Calculated properties

Calculations on Co1 Cu1 Pt2 (R3m, No. 160) with PET-OMat-S (machine-learned potential) yield a V/N of 13.8 Å³ per atom.
Calculations on Cd3 Hg3 Mg4 S2 Se8 (Pm, No. 6) with PET-MAD-S 1.6 (machine-learned potential) yield a V/N of 27.3 Å³ per atom.
With PET-MAD-S 1.6 (machine-learned potential), we obtain for Br6 Fr2 W1 (Fm-3m, No. 225) a V/N of 34.9 Å³ per atom.
Calculations on Bi2 Ce1 Li3 (P-3m1, No. 164) with DFT-r2SCAN yield a V/N of 24.2 Å³ per atom. When it is measured, the volume is 23.63 Å³/atom (200 K, diffraction).
With SevenNet-l3i5+D3(BJ) (machine-learned potential), we obtain for Mg1 O5 Si2 (Cmcm, No. 63) a V/N of 9.6 Å³ per atom.
With DFT-PBEsol, we obtain for D019 Ti3In (P6_3/mmc, No. 194) a V/N of 17.5 Å³ per atom.
With PET-OMat-S (machine-learned potential), we obtain for CeSb (Fm-3m) a V/N of 33.6 Å³ per atom.
With DFT-PBEsol, we obtain for Cu1 In1 Sn1 (P4_2/mmc, No. 131) a V/N of 21.0 Å³ per atom.
With DFT-PBEsol, we obtain for Co2 Cu1 Nb1 (Fm-3m, No. 225) a V/N of 12.0 Å³ per atom.
With PET-OMat-S (machine-learned potential), we obtain for Sc8 Se1 Te3 (Amm2, No. 38) a V/N of 22.1 Å³ per atom.
Calculations on F2 Fr2 H2 Ni1 (Fmmm, No. 69) with PET-MAD-S 1.6 (machine-learned potential) (remark: doubtful: it relaxed to a cell whose proportions differ from the given one's by over 8%) yield a V/N of 25.3 Å³ per atom.
With PET-MAD-S 1.6 (machine-learned potential), we obtain for Pt1 Si1 Zr1 (P6_3mc, No. 186) a V/N of 17.1 Å³ per atom. As measured, Pt1 Si1 Zr1 (Pnma) has a volume of 16.17 Å³/atom (295 K, diffraction).
With DFT-r2SCAN, we obtain for Fe3 Si2 W1 (P4/mmm, No. 123) a V/N of 11.1 Å³ per atom.
Calculations on I3 Tl1 (Pnma, No. 62) with DFT-PBEsol yield a V/N of 38.3 Å³ per atom.
With DFT-r2SCAN, we obtain for Sb1 Sc1 Sr1 (P4/nmm, No. 129) a V/N of 30.1 Å³ per atom.
Calculations on As1 La2 O8 V1 (I-4m2, No. 119) with DFT-PBEsol yield a V/N of 15.0 Å³ per atom.